First-principles data

Q: What does LDA give for Hf2Ga (I4/mcm)?
A: The formation energy per atom is -0.43 eV per atom.

Q: What does PBEsol give for RuMo3N4 (P-6m2)?
A: The formation energy per atom is -0.25 eV per atom.

Task: estimate the PBE result for SrZn2Sb2 (P-3m1).
Answer: formation energy per atom -0.48 eV per atom

Task: estimate the PET-OMAD-S (machine-learned potential) result for Ga3N2Sb (I-4m2).
Answer: formation energy per atom -0.15 eV per atom

Task: estimate the PBE result for ZrSi2N3 (P-3m1) (remark: doubtful: it includes the strain energy of another functional's geometry).
Answer: formation energy per atom -0.56 eV per atom

Q: What does PBEsol give for LiAlGe (F-43m)?
A: The formation energy per atom is -0.30 eV per atom.

Q: What does LDA give for ordered Sc0.5Ga0.5N (P3m1) (remark: doubtful: it includes the strain energy of another functional's geometry)?
A: The formation energy per atom is -1.29 eV per atom.

Task: estimate the PBEsol result for YScInN3 (P3m1).
Answer: formation energy per atom -1.24 eV per atom

Q: What does PET-OMAD-S (machine-learned potential) give for Rb3AgCl4 (Pm-3m)?
A: The formation energy per atom is -1.47 eV per atom.

Task: estimate the MACE-MPA-0 (machine-learned potential) result for Mg2Ge (dimagnesium germanide) (I4/mcm).
Answer: formation energy per atom -0.11 eV per atom
In the lab, Mg2Ge (Fm-3m) shows a formation enthalpy of -120 kJ/mol (most negative of the published measurements).

Q: What does LDA give for defect chalcopyrite cadmium gallium sulfide (I-4)?
A: The formation energy per atom is -0.78 eV per atom.

Task: estimate the PBEsol result for CaMg7Ge4 (P-43m).
Answer: formation energy per atom -0.32 eV per atom

Task: estimate the PBEsol result for HfNbCSi (P4/mmm).
Answer: formation energy per atom -0.14 eV per atom

Q: What does PBEsol give for AuNi2Si (Fm-3m)?
A: The formation energy per atom is -0.19 eV per atom.

Q: What does PBEsol give for Ag2Au (R-3m)?
A: The formation energy per atom is -0.03 eV per atom.

Q: What does PET-OMAD-S (machine-learned potential) give for RuPtAgTa (F-43m)?
A: The formation energy per atom is -0.10 eV per atom.

Q: What does PBEsol give for W4Ti (R-3m)?
A: The formation energy per atom is -0.11 eV per atom.

Task: estimate the PET-OMat-S (machine-learned potential) result for NaCl-type stannous sulfide.
Answer: formation energy per atom -0.42 eV per atom
In the lab, SnS (Pnma) shows a formation enthalpy of -100 kJ/mol, or -0.5182 eV/atom (298 K).

Task: estimate the PBEsol result for B1 scandium monophosphide.
Answer: formation energy per atom -1.54 eV per atom
In the lab, it shows a formation enthalpy of -343 kJ/mol (298 K, Knudsen effusion at 1767-2209 K).

Task: estimate the LDA result for ZrTiSi (R3m).
Answer: formation energy per atom -0.28 eV per atom

Task: estimate the r²SCAN result for TaNb2C3 (P-3m1).
Answer: formation energy per atom -0.71 eV per atom

Q: What does revPBE give for W2RuCu (I4/mmm) (remark: doubtful: it includes the strain energy of another functional's geometry)?
A: The formation energy per atom is 0.28 eV per atom.

Task: estimate the LDA result for TiAl3 (P4/mmm) (remark: doubtful: it includes the strain energy of another functional's geometry).
Answer: formation energy per atom -0.18 eV per atom
In the lab, TiAl3 (I4/mmm) shows a formation enthalpy of -34 kcal/mol.

Q: What does PET-OMat-S (machine-learned potential) give for TaNbMo (P3m1)?
A: The formation energy per atom is -0.07 eV per atom.